Calculated properties

We ran DFT-r2SCAN on the (112) surface of V3B4 [Immm] and found that its E$_{surf}$ is 3.05 J/m^2. When Al$_{2}$SiTe [I$\bar{4}$2d] is calculated with diffusion Monte Carlo on cohesion (with LDA's fixed nodes, against r²SCAN+rVV10), the cohesive energy correction ΔE$_{coh}$ from diffusion quantum Monte Carlo is -0.12 eV/atom. When Cu$_{2}$Ga$_{2}$TeS$_{3}$ [C2] is calculated with an optimally tuned hybrid (PBE-based, with a spin-orbit correction), the calculated lowest direct band gap minus fundamental band gap from the optimally tuned hybrid is 0.00 eV. We ran DFT-r2SCAN on NbFe$_{3}$Ni$_{12}$ [P4/mmm] and found that its bulk modulus K is 217 GPa. We ran DFT-r2SCAN on La$_{2}$Rh$_{7}$ [R$\bar{3}$m] and found that its bulk modulus K is 165 GPa. We ran DFT-r2SCAN on BaNiH$_{3}$ [P6$_{3}$/mmc] (remark: the magnetic order is undecided) and found that its largest atom-resolved magnetic moment is 0.34 μB, its J$_{s}$ is 0.00 T, its magnitude of the spin polarisation of the Fermi-level density of states is 0.00 % and its energy of the lowest non-ferromagnetic order relative to the ferromagnetic state is -2 meV per magnetic atom. We ran DFT-r2SCAN on Ti$_{6}$ZnSn [P$\bar{6}$m2] and found that its E$_{f}$ is -0.21 eV/atom. When BaSeF [C2/m] is calculated with r²SCAN+rVV10, the bulk modulus K is 47 GPa. When half-Heusler FeTiTe is calculated with PBEsol+DMFT at 600 K with a fixed double counting, the smaller of the magnetic-ion shares of the valence and conduction band edge states in DMFT, taken as 0 when no gap exists or a wide band sets it is 0.00 % and the average long-lived magnetic moment of the Fe atoms from DMFT is 0.00 μB. We ran G₀W₀@HSE06 on DyWB4 [Pbam] (remark: 4f levels left out) and found that its lowest direct HSE06+G0W0 bandgap is 0.58 eV and its difference between the lowest direct and fundamental band gaps (E$_{dir}$ − E$_{g}$) from G₀W₀ on top of HSE06 is 0.15 eV. When CrF3 [Imma] is calculated with r²SCAN+U, the volume is 12.5 Å^3/atom. We ran DFT-r2SCAN on Mg$_{2}$ZnSeS$_{2}$ [Cmc2$_{1}$] and found that its bulk modulus K is 61 GPa. When a Ti$_{2}$Mn$_{3}$Si(20$\bar{2}$1) slab [P6$_{3}$/mmc] is calculated with DFT-r2SCAN, the E$_{surf}$ is 2.29 J/m^2. When BaLa$_{2}$Fe$_{2}$O$_{7}$ [I4/mmm] is calculated with DFT-r2SCAN, the D$_{calc}$ is 6.61 g/cc, the decomposition energy ΔE$_{d}$ (compound minus competing phases) is -10 meV atom⁻¹ and the cohesive energy is 6.09 eV/atom. When C15 HfW2 [Fd-3m] is calculated with DFT-r2SCAN, the D$_{calc}$ is 16.62 g/cc, the decomposition energy ΔE$_{d}$ (compound minus competing phases) is -166 meV atom⁻¹, the cohesive energy is 7.60 eV/atom and the electronic density of states at the Fermi level N(E$_{F}$) is 0.36 per eV per atom. As measured, it has a density of 17.03 g/cm³ (Cu2Mg type). When Mn$_{3}$FeAl$_{4}$ [P4/mmm] is calculated with PBEsol+DMFT at 600 K with a fixed double counting, paramagnetic, the gap in the paramagnetic DMFT spectral function is 0.0 eV, the largest equal-time local moment along one axis in DMFT is 2.97 μB and the long-lived local magnetic moment (DMFT) is 2.57 μB. When MnFeB$_{3}$ [Cmcm] is calculated with DFT-r2SCAN, the shear modulus of elasticity is 171 GPa and the Young's modulus is 409 GPa. We ran DFT-r2SCAN on Ba$_{2}$MgF$_{6}$ [I4/mmm] and found that its bulk modulus K is 68 GPa. We ran DFT-HSE06 on Sr$_{2}$FeH$_{6}$ [Fm$\bar{3}$m] and found that its calculated E$_{g}$ (direct) is 3.78 eV. When Ti$_{6}$GaC$_{4}$ [Cmcm] is calculated with DFT-r2SCAN, the E$_{f}$ is -0.90 eV/atom. When Cu3FeS8 [R-3] is calculated with r²SCAN+rVV10, the E$_{f}$ is -0.29 eV/atom. We ran DFT-r2SCAN on LaCo$_{2}$Ga [Pmma] (remark: the magnetic order is undecided) and found that its largest atom-resolved magnetic moment is 1.77 μB, its J$_{s}$ is 0.00 T, its magnitude of the spin polarisation of the Fermi-level density of states is 0.00 % and its energy of the lowest non-ferromagnetic order relative to the ferromagnetic state is -1 meV per magnetic atom. When 24R-silicon carbide [R3m] is calculated with diffusion Monte Carlo on cohesion (with LDA's fixed nodes), the E$_{coh}$ (DMC) is 6.50 eV/atom. Experimentally, SiC (phase not stated) has a cohesive energy of 1230 kJ/mol, or 6.374 eV per atom (enthalpy of atomization). We ran DFT-r2SCAN on LiCaH$_{3}$ [R$\bar{3}$c] (remark: the crystal is unstable) and found that its ΔE for H$_{2}$ release is 1.63 eV per molecule. When stannite-type Cu$_{2}$ZnSiTe$_{4}$ is calculated with r²SCAN+rVV10, the net spin moment is 0.00 μB/atom. We ran DFT-r2SCAN on a Fe$_{8}$Co$_{2}$Cu(1 0 2) slab [C2/m] and found that its E$_{surf}$ is 2.55 J/m^2. We ran r²SCAN+U on Na$_{2}$MgGeO$_{4}$ [P2/m] and found that its D$_{calc}$ is 4.21 g/cc. When Ba$_{3}$SiO$_{5}$ (tribarium silicate) [I4/mcm] is calculated with DFT-r2SCAN, the net spin moment is 0.00 μB/atom. When Li(NH3)BH4 [P212121] is calculated with r²SCAN+rVV10, the E$_{f}$ is -0.40 eV/atom. We ran DFT-r2SCAN on FeUO$_{4}$ (iron uranate) [Pbcn] and found that its volume is 12.5 Å^3/atom. In experiments on FeUO4 (Pbcn), the volume is 12.42 Å³/atom (diffraction). When the (101) surface of Hf2Ga [I4/mcm] is calculated with DFT-r2SCAN, the E$_{surf}$ is 1.99 J/m^2. We ran rev-vdW-DF2 on PtThSe$_{2}$ [P3m1] and found that its net spin moment is 0.00 μB/atom.